Simulation summary

When W$_2$TiMoSe$_8$ (space group Pmm2) (-1% (010) biaxial strain) is calculated with PBE, the near-Fermi-level density of states (DOS, window half-width ≈ 0.4 eV) is 0.295 states/eV per atom. We ran HSE06 on La$_2$Cl$_3$Br$_3$ (space group Pm) and found that its computed band gap is 5.04 eV. We ran LDA on thorium monosilicide (space group P6$_3$/mmc) (uniaxially strained by -3% along [0001]) and found that its V/N is 31.5 Å³/atom. Experiment gives unstrained ThSi (Pnma) a volume of 24.08 Å³/atom (diffraction). We ran HSE06@PBE on YIn$_4$N$_5$ (space group I4/m) and found that its computed direct gap E$_g$,dir is 1.707 eV. When lanthanum yttrium sulfide (space group P3m1) is calculated with PBE, the bulk modulus is 61 GPa. We ran PBEsol on Pb2SbTaO6 (space group Amm2) and found that its hole effective mass (harmonic mean over directions) is 0.483 m_e. We ran PBE on NaMnAs (space group P4/nmm) (+1.2% biaxial strain in the (110) plane) and found that its maximum site-projected spin moment is 3.312 μ_B. Measurements on unstrained NaMnAs (P4/nmm) find an ordered moment of 4.01 μB (powder, for Mn, 14 K, neutron diffraction). We ran PBE on NaTaS$_3$ (space group R3c) and found that its lowest zone-center optical phonon frequency (negative if imaginary) is 56.65 cm^-1. When beta-NiZn (space group Pm-3m) (-2.4% uniaxial strain along [001]) is calculated with r2SCAN, the near-Fermi-level density of states (DOS, window half-width ≈ 0.2 eV) is 0.513 states/eV per atom, the average electron speed at the Fermi level is 5.187 10⁵ m/s and the σ (uniaxial, tension positive) is 0.264 GPa. We ran SevenNet-0 (machine-learned potential) on a sheet of WReS4 (+2% biaxial strain in its plane) and found that its strain energy per atom is 10.03 meV per atom and its average in-plane stress σ$_{2D}$ (+ tensile, − compressive) is 2.613 N/m. We ran MACE-MPA-0 (machine-learned potential) on Mg$_2$SnGeO$_6$ (space group Cm) (+1.6% (100) biaxial strain) and found that its strain energy per atom is 3.384 meV per atom and its ⟨σ$_∥$⟩ (tension positive) is 2.740 GPa. We ran SCAN on VMoSSeTe$_2$ (space group P3m1) (at 1.5 GPa) and found that its computed band gap is 0.00 eV. We ran PBEsol on zinc silicon nitride (space group R3m) (+2.4% (0001) biaxial strain) (remark: without LO-TO splitting) and found that its top zone-centre optical mode is 973 cm^-1. We ran PBE on BiSbPI (space group P3m1) and found that its near-Fermi-level density of states (DOS, window half-width ≈ 0.4 eV) is 0.395 states/eV per atom. We ran LDA on NaGaOTe (space group R3m) (at 2 GPa) (remark: doubtful) and found that its average electron speed at the Fermi level is 4.422 10⁵ m/s. We ran PBEsol on WMo$_3$C$_4$ (space group Imm2) and found that its d$_{max}$ from C to its first coordination shell is 2.191 angstrom. We ran GFN1-xTB (tight binding) on B$_4$SbP$_3$ (space group P$\bar{4}$3m) (+1% (110) biaxial strain) and found that its V/N is 13.3 Å³/atom. When silicon carbide (space group P$\bar{6}$m2) is calculated with LDA, the V/N is 8.9 Å³/atom. Experiment gives SiC (R3m) a volume of 10.36 Å³/atom (diffraction). When KBiZr$_2$O$_6$ (space group Pmm2) (uniaxially strained by +3.6% along [010]) is calculated with PBE (remark: doubtful), the hole effective mass (harmonic mean over directions) is 1.944 m_e. We ran PBEsol on CO2 (space group P3221) and found that its transverse wave speed c$_T$ in a polycrystalline solid is 6.867 km/s and its Debye temperature (elastic) is 1168 K. Experiment gives CO2 (Pa-3) a transverse speed of sound of 1.65 km/s (80 K, sound velocity measurement by Yamashita and Kato). Experiment gives CO2 (solid, Pa-3) a Debye temperature of 140 K (calorimetric, from low-temperature heat capacity). When GaAlBi$_2$ (space group P3m1) is calculated with r2SCAN, the V/N is 32.2 Å³/atom. When MnAu$_2$ (space group I4/mmm) is calculated with revPBE, the V/N is 17.4 Å³/atom. We ran MACE-MPA-0 (machine-learned potential) on Ni$_3$GeSi$_2$ (space group Pmm2) (+2% (001) biaxial strain) and found that its strain energy per atom is 7.715 meV per atom and its ⟨σ$_∥$⟩ (tension positive) is 4.964 GPa. When Sn3GeSe8 (space group P2/m) is calculated with PBE+D3(BJ), the minimum first-shell distance around Ge is 2.599 angstrom and the d$_{max}$ from Ge to its first coordination shell is 2.631 angstrom.